DFT results

- zinc-blende BP: DFT (PBEsol) unit-cell edge length a 4.521 Å, D_calc 3.003 g/cm^3, average nearest-neighbour interatomic distance 1.958 Å, minimum distance from B to any other atom 1.958 Å; vs experimental value: a = 4.538 Å (zincblende, 298 K), density 2.97 g/cm³ (sphalerite, theoretical (X-ray) density)
- rock-salt SrSe [Fm-3m], pressure: 2 GPa: DFT (PBEsol) unit-cell edge length a 6.121 Å, D_calc 4.825 g/cm^3, average nearest-neighbour interatomic distance 3.061 Å, shortest Se–neighbor distance in the first coordination shell 3.061 Å, maximum first-shell bond length around selenium 3.061 Å, (V − V0)/V0 -3.959 %; vs experimental value: SrSe (Fm-3m) at ambient pressure: density 4.54 g/cm³; SrSe (NaCl type, Fm-3m) at ambient pressure: a = 6.24 Å
- antifluorite Li2Te: DFT (PBEsol) unit-cell edge length a 6.446 Å, D_calc 3.508 g/cm^3, average nearest-neighbour interatomic distance 2.791 Å, avg. distance from Te to its 8 NNs 2.791 Å; vs experimental value: a = 6.504 Å (antifluorite), density 3.39 g/cm³ (fluorite, X-ray)
- α-LiAlO2 [R-3m]: DFT (PBEsol) unit-cell edge length a 2.803 Å, cell parameter along the c axis 14.19 Å, D_calc 3.401 g/cm^3, average nearest-neighbour interatomic distance 1.962 Å, avg. distance from Al to its 6 NNs 1.915 Å; vs experimental value: a = 2.799, c = 14.18 Å, density 3.4 g/cm³ (α, theoretical density)
- 2H-SnS2, pressure: 1.5 GPa: PBE+D3(BJ) unit-cell edge length a 3.649 Å, cell parameter along the c axis 5.590 Å, D_calc 4.709 g/cm^3, average nearest-neighbour interatomic distance 2.573 Å, shortest Sn–neighbor distance in the first coordination shell 2.573 Å, maximum first-shell bond length around tin 2.573 Å; vs experimental value: SnS2 (P-3m1) at ambient pressure: density 4.5 g/cm³ (288 to 298 K); SnS2 (hexagonal, P-3m1) at ambient pressure: a = 3.648, c = 5.899 Å
- B2 ZrRu [Pm-3m]: DFT (PBEsol) unit-cell edge length a 3.232 Å, D_calc 9.460 g/cm^3, average nearest-neighbour interatomic distance 2.799 Å, shortest Zr–neighbor distance in the first coordination shell 2.799 Å, maximum first-shell bond length around zirconium 2.799 Å; vs experimental value: a = 3.253 Å (diffraction)
- intermetallic LaPb3 [Pm-3m], pressure: 2 GPa: DFT (PBEsol) unit-cell edge length a 4.827 Å, D_calc 11.23 g/cm^3, average nearest-neighbour interatomic distance 3.413 Å, shortest Pb–neighbor distance in the first coordination shell 3.413 Å, maximum first-shell bond length around lead 3.413 Å, (V − V0)/V0 -3.300 %; vs experimental value: LaPb3 (Pm-3m) at ambient pressure: a = 4.905 Å
- vacancy-ordered double perovskite Rb2SnCl6 [Fm-3m], at 2 GPa: DFT (r2SCAN) unit-cell edge length a 9.834 Å, D_calc 3.508 g/cm^3, average nearest-neighbour interatomic distance 2.664 Å, shortest Rb–neighbor distance in the first coordination shell 3.477 Å, maximum first-shell bond length around rubidium 3.477 Å, (V − V0)/V0 -9.208 %; vs experimental value: Rb2SnCl6 (K2PtCl6 type (J11), Fm-3m) at ambient pressure: a = 10.12 Å